zinc blende GaAs, ε_[111] = +3.6%, uniaxial
functional: PBEsol
average volume per atom: 23 A^3/atom
expt.: unstrained GaAs (F-43m): volume = 22.59 Å³/atom (diffraction)

Hf1 Se2 Sn1 Te2 in P-3m1, ε_[0001] = -2.4%, uniaxial
functional: r2SCAN+D3(BJ)
average volume per atom: 28 A^3/atom